A-type La2O3; DFT-HSE06; computed lowest direct bandgap: 5.497 eV; vs lab value: La2O3 (C-form, Ia-3): optical gap = 5.6 eV (film, onset of strong absorption, UV absorption edge)
RuSe2 (space group #58), uniaxially strained by -0.8% along [010]; GW (G₀W₀@PBE); computed lowest direct bandgap: 1.173 eV
GaAlB2N4 (space group Cm), +3% uniaxial strain along [001], other dimensions held; TPSS; computed lowest direct bandgap: 3.602 eV
WSSe, isolated sheet, +2% uniaxial strain along the shortest lattice vector; WC; computed lowest direct bandgap: 1.550 eV
rhombohedral BaTiO3 (space group #160), uniaxially strained by -1% along [0001]; DFT-HSE06; computed lowest direct bandgap: 4.383 eV; vs lab value: unstrained BaTiO3 (P4mm): smallest direct gap = 3.05 eV (298 K, optical absorption)
MgCdZn2O4 (space group #6); DFT-PBE; computed lowest direct bandgap: 0.857 eV
Rb2N2O3S3 (space group #6); HSE06@PBE; computed lowest direct bandgap: 2.303 eV
InGa5Te5Se, isolated sheet, +1.5% in-plane biaxial strain; HSE06@PBE; computed lowest direct bandgap: 1.845 eV
SnSSe (space group #10), uniaxially strained by +3% along [001]; DFT (LDA); computed lowest direct bandgap: 0.661 eV
3R-WS2 (space group R3m); HSE06@PBE; computed lowest direct bandgap: 2.459 eV; vs lab value: smallest direct gap = 2.06 eV (3R, 77 K, A exciton transition energy, exciton binding not added)
ScGe2SbTe5 (space group #156), -1% (0001) biaxial strain; DFT (LDA); computed lowest direct bandgap: 0.458 eV
KBa4P3O (space group #140); r²SCAN+D3(BJ)-ATM; computed lowest direct bandgap: 1.636 eV
AlTaO4 (space group #115), at the lattice parameters of ScTaO4; GW (G₀W₀@PBE); computed lowest direct bandgap: 4.116 eV
NiAs-type MnSe (space group P63/mmc), -1% biaxial strain in the (0001) plane; PBE0 (remark: doubtful: the step to a band edge, which was taken from another method's bands, may not hold here); computed lowest direct bandgap: 3.171 eV; vs lab value: MnSe (F-43m): band gap = 3.4 eV (film)
GaAlN2 (space group P3m1), +1.5% biaxial strain in the (11-20) plane, other dimensions held; DFT (LDA); computed lowest direct bandgap: 2.869 eV
CsMnI3 (space group #194), (0001) biaxial strain, ε∥ = +3%, ε⊥ = 0; DFT-PBE; computed lowest direct bandgap: 1.949 eV